When Te4As3PI4 (P3m1) (+2.4% uniaxial strain along [1-100]) is calculated with rVV10, the computed Eg is 0.75 eV.
When LiKAl2S4 (I-4) is calculated with r2SCAN meta-GGA, the me* is 0.37 mₑ.
When Zn3Mg2S2Se3 (R3m, no. 160) is calculated with GGA-PBEsol, the formation energy per atom is -0.94 eV per atom.
We ran r2SCAN meta-GGA on Hg7SeTe6 (R3m, no. 160) and found that its density ρ is 7.699 g cm⁻³, its average distance from each atom to its closest neighbor is 2.809 Å, its cell length a is 4.613 Å, its c-axis length is 78.95 Å and its ⟨dNN⟩ (Hg site, 4-fold coordination) is 2.824 Å.
We ran r²SCAN+SOC on Mo2NbC (Cmcm, no. 63) (with the lattice vectors of NbV2C) and found that its DOS near EF (about ±0.2 eV) is 0.508 states/eV per atom.
Experimentally, NiWO4 (P2/c) has an ordered moment of 2.25 μB (single crystal, for Ni, single-crystal neutron diffraction). We ran AM05 on NiWO4 (P-1) (remark: not the ground state) and found that its highest spin moment of any atom is 1.508 Bohr magnetons.
We ran BLYP on ZnPtHf4 (Cmmm, no. 65) and found that its DOS near EF (about ±0.2 eV) is 0.590 states/eV per atom.
When Sr2CN2BrI (Cm, no. 8) (with the lattice vectors of Ba2CN2BrI) is calculated with r2SCAN meta-GGA (remark: without LO-TO splitting), the ω_max(Γ) is 1988 cm^-1.
As measured, unstrained Hf3N4 (I-43d) has a volume of 10.75 Å³/atom (diffraction). We ran GGA-PBEsol on cubic hafnium(IV) nitride (I-43d, no. 220) (uniaxial strain ∥ [110]: +3%) and found that its average volume per atom is 10.7 A^3/atom.
When TiSeTe (P-3m1, no. 164) is calculated with BEEF-vdW, the average volume per atom is 25.7 A^3/atom.
When Al2In2P3Sb (R3m, no. 160) (under biaxial strain of +2% in the (11-20) plane) is calculated with r²SCAN+SOC, the average volume per atom is 25.9 A^3/atom.
When Al2AgO3Cl (Cm, no. 8) is calculated with HSE06 hybrid DFT, the lowest optical phonon frequency at Γ (imaginary shown as negative) is 32.52 cm^-1.
We ran HSE06 hybrid DFT on Y2GaCu3O6 (C2/m) (remark: doubtful: the cell and its end members may not have kept one structure) and found that its enthalpy of mixing ΔH_mix from the R-3m end members YCuO2 and GaCuO2 is 57.87 meV atom⁻¹.
When Rb2AsBr5 (I4mm) is calculated with GGA-PBEsol (remark: without LO-TO splitting), the ω_max(Γ) is 275 cm^-1.
We ran r2SCAN meta-GGA on GaZn2Hf (F222, no. 22) (remark: doubtful: the cell and its end members may not have kept one structure) and found that its enthalpy of mixing ΔH_mix from the I4/mmm end members HfGa3 and HfZn3 is 86.48 meV atom⁻¹.
When MgGePN (I212121, no. 24) is calculated with GGA-PBEsol, the bulk modulus K is 89 GPa.